r²SCAN run on CaC2-type C₂Lu finished: formation energy per atom = -0.31 eV atom⁻¹; vs experiment: formation enthalpy -117 kJ/mol (298 K)
HSE06+D3 run on α-NiS (remark: D3 may have made this false) finished: polycrystalline shear modulus G = 58.4 GPa, isotropic Young's modulus = 151 GPa, isotropic Poisson ratio ν = 0.292, stiffness matrix element C11 = 202 GPa, stiffness matrix element C12 = 82.7 GPa, stiffness matrix element C13 = 78.2 GPa
B3LYP run on In₃La (space group Pm3̄m) finished: ΘD = 204 K; vs experiment: Debye temperature 170 K (AuCu3 type, calorimetric, fit to heat capacity over 7-300 K)
MS2 run on Cu3Mg(OH)6Cl2 (space group P-3m1) finished: site-resolved spin magnetic moment of Cu = 0.72 μ_B
revTPSS run on SeZn finished: lattice constant a = 5.679 Å; vs experiment: a = 5.653 Å (diamond-like)
RPBE run on defect chalcopyrite HgGa2S4 (space group I-4) finished: formation energy per atom = -0.47 eV atom⁻¹
HSEsol run on AgI (space group F4̄3m) finished: electronic part of the relative permittivity (εel) = 4.54; vs experiment: electronic permittivity 4.9 (zincblende)
r2SCANh run on wurtzite SZn finished: volume = 19.6 Å³/atom; vs experiment: volume 19.81 Å³/atom (diffraction)
PET-OMAD, Reuss's bound at 300 K, on a structure that the potential relaxed and DFT didn't run on α-Ca finished: bulk modulus B0 = 17 GPa; vs experiment: bulk modulus 18.4 GPa (quoted experiment)
GGA-PBE run on hexagonal B₂V finished: formation energy per atom = -0.74 eV atom⁻¹; vs experiment: formation enthalpy -0.7037 eV/atom (298 K, phase equilibria)
G0W0 from r2SCAN run on K2NiF4-type Ba₂S₄Zr, structure relaxed with r2SCAN+rVV10 finished: calculated bandgap energy = 1.77 eV
revTPSS run on rhombohedral B₄C finished: stiffness matrix element C33 = 527 GPa, stiffness matrix element C44 = 139 GPa, stiffness matrix element C66 = 189 GPa
PBE+D3 run on perovskite CuF₃K (space group I4/mcm) finished: highest Γ-point phonon frequency including LO-TO splitting = 477 cm-1
rev-vdW-DF2 run on Ce3Ga3Ge2O10S3 (space group P-62c) finished: lattice constant a = 10.133 Å, unit cell dimension c = 7.386 Å
DD-RSH-CAM with spin-orbit coupling run on O₄VY (space group I4₁/amd), geometry optimized with r2SCAN finished: calculated smallest direct gap = 6.11 eV; vs experiment: optical gap 3.78 eV (at an unstated temperature, by optical absorption, on a single crystal)
GGA-PBE run on rhombohedral CsGeBr3 (space group R3m) finished: calculated smallest direct gap = 1.40 eV
HSE06+D3 run on orthorhombic perovskite LaO₃Sc finished: calculated bandgap energy = 5.91 eV; vs experiment: band gap 6.0 eV (onset of optical conductivity)
B3LYP run on perovskite InLaO₃ finished: lattice constant a = 6.001 Å, b-axis lattice constant = 8.340 Å, unit cell dimension c = 5.778 Å; vs experiment: a = 5.938, b = 8.214, c = 5.723 Å (295 K, X-ray diffraction, on the paper's own axes)
r2SCANh run on BaLa2In2Se7 (space group Pbam) finished: formation energy per atom = -1.77 eV atom⁻¹
RPBE run on 2H-MoSe₂ (remark: it relaxed far from the starting structure) finished: formation energy per atom = -0.62 eV atom⁻¹; vs experiment: formation enthalpy -234.2 kJ/mol, or -0.8091 eV/atom (powder, 298.15 K, fluorine-combustion calorimetry)
r2SCAN+rVV10, corrected for spin-orbit coupling run on Se₄Sn₂Sr (space group Fdd2) (remark: it relaxed far from the starting structure) finished: formation energy per atom = -0.96 eV atom⁻¹
SCAN run on As₂Cd₄I₃ (space group Pa3̄) finished: lattice constant a = 13.091 Å; vs experiment: a = 12.993 Å (diffraction)
revPBE run on L21 Ni₂SnV finished: volume = 14.2 Å³/atom; vs experiment: volume 13.74 Å³/atom (diffraction)
evGW0 run on monoclinic NaS₂Sb (space group C2/c), geometry optimized with r2SCAN finished: calculated smallest direct gap = 2.10 eV; vs experiment: NaS2Sb (alloy, Fm-3m): smallest direct gap 2.0 eV (film, optical absorption)
r²SCAN run on tetragonal ADA (AsH₆NO₄) finished: calculated bandgap energy = 5.08 eV
revPBE+D3 run on cyclohexasulfur (S) finished: calculated smallest direct gap = 1.85 eV
HSE run on iridarsenite (As₂Ir) finished: calculated bandgap energy = 1.40 eV; vs experiment: optical gap 1.0 eV (300 K, direct, approximate)
BEEF-vdW run on C14 HfAl2 (space group P63/mmc) finished: formation energy per atom = -0.46 eV atom⁻¹
r2SCAN+rVV10 run on chalcopyrite AgGaS₂ (space group I4̄2d) finished: calculated smallest direct gap = 1.57 eV; vs experiment: band gap 2.7 eV (300 K, thermal gap)
SCAN run on cubic Laves phase CePt₂ finished: volume = 18.9 Å³/atom
LAK run on alpha-ClCs finished: longitudinal velocity of sound = 3.13 km/s, transverse sound velocity = 1.74 km/s, ΘD = 176 K; vs experiment: longitudinal speed of sound 2.809 km/s (ClCs type, 298 K, Hill average from single-crystal constants, ultrasonic pulse), transverse speed of sound 1.594 km/s (ClCs type, 286 K, Hill average from single-crystal constants, ultrasonic pulse), Debye temperature 168 K (ClCs structure, from elastic constants, near 0 K)
revPBE+D3 run on hexagonal CrH (space group P6₃/mmc) finished: formation energy per atom = -0.09 eV atom⁻¹; vs experiment: formation enthalpy -6 kJ/mol (298 to 423 K)